First-principles data

Crystal  Space group  Method  Volume [Å³/atom]  measured
orthorhombic Ba3Mg2Sn3  Cmcm  r2SCAN meta-GGA  35.0  -
cubic MgPtBi  F-43m  r2SCAN+rVV10  22.2  -
tetragonal W6GeSi  P4mm  r2SCAN meta-GGA  15.2  -
tetragonal LaVO4  -  HSE06 hybrid DFT  15.1  LaVO4 (P21/c): volume 13.91 Å³/atom (diffraction)
Ca8LaPt6  R-3  r2SCAN+rVV10  25.1  -
cubic Li3Ge  Fm-3m  r2SCAN meta-GGA  14.9  -
cubic Y4Hg3F18  I-43m  r2SCAN meta-GGA  12.4  -
orthorhombic NaLi3TiTeSe3  Pnma  r2SCAN+rVV10  24.6  -
monoclinic CuAl31Sn16Te16  P2  HSEsol  29.3  -
Ag3AuIn2(SO4)6  P-1  r2SCANh  13.7  -
Ga4AlN5  Cmc21  r2SCAN+rVV10  11.1  -
hexagonal NaTa3N4  P6_3/mmc  r2SCAN meta-GGA  11.2  -
InAlCl4  Pnma  HSEsol  29.2  volume 29.78 Å³/atom (298 K, diffraction)
monoclinic LiGdGe28Te6Se24  Pm  r2SCAN meta-GGA  24.8  -
cubic Sr(IO3)2  Pa-3  r2SCAN meta-GGA  21.6  Sr(IO3)2 (P-1): volume 16.06 Å³/atom (296 K, diffraction)
orthorhombic Hf3C2  Fddd  r2SCAN meta-GGA  14.9  -
tetragonal Ca4HfO4  P4/nmm  r2SCAN meta-GGA  14.9  -
cubic La8CuTe7  Fm-3m  r2SCAN+rVV10  33.2  -
orthorhombic Ga2MoO6  Pbcn  r2SCAN meta-GGA  10.2  -
orthorhombic Cs3TaO3(O2)  Pnma  r2SCAN+rVV10  22.6  -
T′-La2PdO4  I4/mmm  r2SCAN meta-GGA  14.8  volume 14.82 Å³/atom (diffraction)
AgBi2Te4  C2/m  r2SCAN+rVV10  31.6  -
Na4Mg3CdH12  P-1  r2SCAN meta-GGA  11.2  -
hexagonal Cs2Ni3In5  P6/mmm  r2SCAN+rVV10  34.3  -